Pb2ZrTaO6 (space group Fm-3m) | hybrid DFT (HSE06) | density of states within about 0.2 eV of the Fermi level: 0.394 states/eV per atom | shear modulus (Hill average): 30.82 GPa | Young's modulus (Hill average): 87.67 GPa | elastic constant C11: 341.9 GPa | elastic constant C12: 110.1 GPa | elastic constant C44: 6.94 GPa
Ge9Si2C (space group P3m1) | hybrid DFT (HSE06) (remark: doubtful: it includes the strain energy of another functional's geometry) | energy of formation: 0.27 eV per atom
TlGaSeTe (space group R3m) | PET-OMAD-S+D3(BJ) (machine-learned potential) | energy of formation: -0.16 eV per atom
CdMoF$_{6}$ (space group R-3, #148), with the lattice vectors of MgMoF$_{6}$ | DFT (r2SCAN) | largest spin moment on one atom: 1.716 μB
sodium aurate (space group Cmcm, #63) | AM05 | volume: 15.5 Å³ per atom
InScSe$_{2}$ (space group P4/mmm, #123) | DFT (LDA) (remark: doubtful: it includes the strain energy of another functional's geometry) | energy of formation: -0.97 eV per atom
TaCo$_{4}$Al$_{5}$ (space group P4/mmm, #123) | AM05 | density of states within about 0.2 eV of the Fermi level: 0.494 states/eV per atom
Rb$_{5}$LiSbAs (space group R3m, #160) | hybrid DFT (HSE06) | calculated band gap: 0.93 eV
ZrRuMnAl (space group F-43m, #216), uniaxial strain ε = +1.6% along [001] | PET-OMat-S (machine-learned potential) | energy relative to the unstrained cell: 1.435 meV/atom | uniaxial stress, positive in tension: 1.903 GPa
FrK$_{2}$AgAu$_{2}$Bi$_{2}$ (space group C2/m, #12) | hybrid DFT (HSE06) | energy of formation: -0.40 eV per atom
copper(II) sulfide (space group C2/m, #12) | MACE-MPA-0 (machine-learned potential) | energy of formation: -0.09 eV per atom [experiment: CuS (hexagonal, P63/mmc): formation enthalpy = -53 kJ/mol]
CaTl2CdF6 (space group P4/mmm), at 3 GPa | RS-DDH (remark: doubtful: the step to a band edge, which was taken from another method's bands, may not hold here) | calculated band gap: 6.29 eV
Nb$_{3}$Ru (space group Pm-3n, #223), [111] axis strained by +1%, remaining dimensions unchanged | SG4 | calculated band gap: 0.00 eV
Sc$_{2}$In$_{2}$GaN$_{5}$ (space group R3m, #160), at 10 GPa | SCAN | mean electron mass: 0.53 electron masses
lanthanum lutetium oxide (space group P3m1, #156) | DFT (r2SCAN) | hole mass (harmonic mean over directions): 1.230 m_e
C$_{2}$H$_{6}$N$_{10}$S$_{2}$ (space group P-1, #2) | r2SCAN-L | mean electron mass: 2.93 electron masses
body-centered cubic vanadium | HISS | volume: 12.9 Å³ per atom [experiment: volume = 13.86 Å³/atom (diffraction)]
Pt$_{5}$Rh$_{3}$ (space group R-3m, #166) | MACE-MPA-0 (machine-learned potential) | bulk modulus: 250 GPa
C$_{10}$H$_{8}$Br$_{2}$I$_{2}$N$_{2}$Pd (space group P-1, #2) | PBEsol+DMFT | largest lasting moment of a d shell in the paramagnet: 0.000 μB | largest instantaneous moment of a d shell: 0.815 μB
Co$_{2}$Ru$_{4}$Ni$_{6}$Cu$_{3}$ (space group C2/m, #12), [010] axis strained by -2.25%, remaining dimensions unchanged | hybrid DFT (HSE06) | calculated band gap: 0.00 eV
K$_{2}$MnS$_{2}$ (space group Ibam, #72), uniaxial strain ε = +1.5% along [100] | DFT (r2SCAN) | volume: 27.4 Å³ per atom [experiment: unstrained K2MnS2 (Ibam): volume = 27.06 Å³/atom (diffraction)]
CoCr$_{2}$SnO$_{6}$ (space group R3, #146) | BEEF-vdW (remark: doubtful: it includes the strain energy of another functional's geometry) | energy of formation: -1.61 eV per atom
Pb$_{4}$GeSe$_{5}$ (space group I4, #79) | DFT (r2SCAN) | mean electron mass: 0.26 electron masses
Heusler-type trimanganese silicide, uniaxial strain ε = +1% along [111] | DFT (PBEsol) (remark: doubtful) | volume: 10.8 Å³ per atom [experiment: unstrained Mn3Si (Fm-3m): volume = 11.67 Å³/atom (diffraction)]
TaIrCo$_{4}$ (space group F-43m, #216), ε$_{biax}$ = +0.75% in the (001) plane | DFT (LDA) (remark: doubtful) | magnetocrystalline anisotropy (positive for an easy axis): 0.024 meV/atom | magnetocrystalline anisotropy per volume (positive for an easy axis): 0.338 MJ/m³ | orbital moment of the most magnetic element: 0.041 μB | energy relative to the unstrained cell: 1.868 meV/atom | mean in-plane stress, positive in tension: 3.446 GPa
MgLa2Cu3Al4 (space group P-4m2), -2.4% biaxial strain in the (100) plane | hybrid DFT (HSE06) | volume: 19.6 Å³ per atom
IrCu3 (space group C2/m), +2% biaxial strain in the (001) plane | N12 | density of states within about 0.2 eV of the Fermi level: 0.669 states/eV per atom | mean Fermi velocity: 3.791 10⁵ m/s
Fe₆AlGaSi₄ (space group P6/mmm) | DFT (PBEsol) | elastic constant C13: 90.60 GPa | elastic constant C33: 338.7 GPa | elastic constant C44: 92.52 GPa | largest spin moment on one atom: 1.458 μB | Poisson's ratio (Hill average): 0.257 | longitudinal speed of sound in a polycrystal: 7.473 km/s
MgIr2CoC (space group P4/mmm) | PBEsol+DMFT | largest lasting moment of a d shell in the paramagnet: 0.823 μB | largest instantaneous moment of a d shell: 1.541 μB | mass enhancement of the quasiparticles: 2.145
PbSnS2 (space group Amm2) | optB86b-vdW | mean electron mass: 0.21 electron masses
NbW$_{2}$Mo$_{4}$ (space group C2/m, #12), uniaxial strain ε = -0.8% along [001] | DFT (r2SCAN) (remark: doubtful) | energy relative to the unstrained cell: 1.038 meV/atom
InGa4AlAs6 (space group Pmm2), on the lattice of InGa4AlP6 | hybrid DFT (HSE06) | onset of strong absorption (10 per μm): 3.111 eV | reflectance at 589 nm: 27.81 % | refractive index at 589 nm: 3.231 | extinction coefficient at 589 nm: 0.004 | refractive index at 193 nm: 1.946 | extinction coefficient at 193 nm: 2.943